Computed values

crystal	space group	case	functional	mean atomic volume [Å³/atom]	experiment
SiGe3O8	Immm	-3% biaxial strain in the (001) plane	rigid-ion Morse (force field)	9	-
MoNi4	I4/m	+1.5% biaxial strain in the (001) plane	PET-OMat-S (machine-learned potential)	12	unstrained MoNi4 (I4/m): volume = 11.66 Å³/atom (diffraction)
Mg2SO	#123	(001)-plane biaxial strain: -1%	PBE	14	-
Ru3Co	#187	(0001)-plane biaxial strain: -1%	PBEsol	12	-
α-quartz GeO2	#154	(10-10)-plane biaxial strain: +1%	PET-OMat-S (machine-learned potential)	15	unstrained GeO2 (P3221): volume = 13.53 Å³/atom (diffraction)
SnMg3Hf4O12	#204	-	MACE-MPA-0 (machine-learned potential)	12	-
quartz (SiO2)	#154	-	PBEsol+D3	12	volume = 12.55 Å³/atom (diffraction)
tetragonal ZrO2	-	-	PBE	12	volume = 11.16 Å³/atom (diffraction)
SiC	#194	[11-20] axis strained uniaxially by +1%	non-SCC DFTB (tight binding)	12	unstrained SiC (R3m): volume = 10.34 Å³/atom (diffraction)
ordered Ge1.5Si1.5N4	#166	-	SevenNet-l3i5 (machine-learned potential)	9	-
cubic SrTiO3	#221	[110] axis strained uniaxially by +2%	rSCAN	12	unstrained SrTiO3 (Pm-3m): volume = 11.91 Å³/atom (diffraction)
Ca2CoSn2O7	#113	-	PBE+U	16	-